DFT results

Task: estimate the DFT-PBEsol result for monoclinic AlGaP2O8 [C2, No. 5].
Answer: shear modulus (Hill average) 25.31 GPa, Young's modulus (Hill average) 47.08 GPa, energy of mixing from GaPO4 and AlPO4 in the C2221 structure 0.494 meV/atom, Poisson's ratio (Hill average) -0.070, longitudinal speed of sound in a polycrystal 4.194 km/s and transverse speed of sound in a polycrystal 3.061 km/s

Task: estimate the DFT (LDA) result for cubic BaSrZrSnO6 [F-43m, No. 216].
Answer: shear modulus (Hill average) 98.55 GPa, Young's modulus (Hill average) 248.5 GPa, Poisson's ratio (Hill average) 0.261, longitudinal speed of sound in a polycrystal 6.892 km/s, transverse speed of sound in a polycrystal 3.921 km/s and elastic Debye temperature 541.6 K

Task: estimate the GFN1-xTB (tight binding) result for monoclinic AlInGa4N6 [Cm, No. 8].
Answer: shear modulus (Hill average) 45.77 GPa, Young's modulus (Hill average) 118.3 GPa, highest zone-centre vibration of the computed cell 491.1 cm⁻¹, energy of mixing from AlIn5N6 and AlGa5N6 in the P31m structure -38.88 meV/atom, Poisson's ratio (Hill average) 0.292 and Vickers hardness (empirical estimate) 6.911 GPa

Task: estimate the DFT-PBE result for InAlAsBi [R3m].
Answer: shear modulus (Hill average) 22.76 GPa, Young's modulus (Hill average) 57.97 GPa, elastic constant C11 77.39 GPa, elastic constant C12 28.28 GPa, elastic constant C13 22.28 GPa and elastic constant C33 83.65 GPa

Q: What does SevenNet-l3i5 (machine-learned potential) give for MgCdInGa3O8 [R3m]?
A: The shear modulus (Hill average) is 55.60 GPa, the Young's modulus (Hill average) is 148.4 GPa, the highest zone-centre vibration of the computed cell is 662.9 cm⁻¹, the energy of mixing from Mg2InGa3O8 and Cd2InGa3O8 in the R-3m structure is 11.25 meV/atom, the Poisson's ratio (Hill average) is 0.335 and the longitudinal speed of sound in a polycrystal is 6.208 km/s.

Q: What does PET-MAD-S 1.6 (machine-learned potential) give for monoclinic HfVTi2Si8 [Cm, No. 8]?
A: The shear modulus (Hill average) is 99.00 GPa, the Young's modulus (Hill average) is 238.5 GPa, the highest zone-centre vibration of the computed cell is 474.0 cm⁻¹ and the energy of mixing from HfTiSi4 and VTiSi4 in the C2/m structure is 7.548 meV/atom.

Task: estimate the DFT-PBE result for rhombohedral zinc germanium nitride [R3m, No. 160].
Answer: shear modulus (Hill average) 74.01 GPa, Young's modulus (Hill average) 189.7 GPa, elastic constant C11 259.9 GPa, elastic constant C12 107.5 GPa, elastic constant C13 69.40 GPa and elastic constant C33 288.7 GPa

As measured, GaN (P63mc) has a shear modulus of 121 GPa (wurtzite, single crystal, indentation), a Young's modulus of 294 GPa, a C11 of 377 GPa (wurtzite, single crystal, 300 K, ultrasound resonance), a C12 of 145 GPa (single crystal, 300 K), a C13 of 106 GPa (wurtzite) and a C33 of 398 GPa (single crystal, 300 K).
Q: What does DFT-PBEsol give for wurtzite gallium nitride [P63mc, No. 186]?
A: The shear modulus (Hill average) is 107.2 GPa, the Young's modulus (Hill average) is 270.3 GPa, the elastic constant C11 is 344.4 GPa, the elastic constant C12 is 128.2 GPa, the elastic constant C13 is 92.78 GPa and the elastic constant C33 is 381.4 GPa.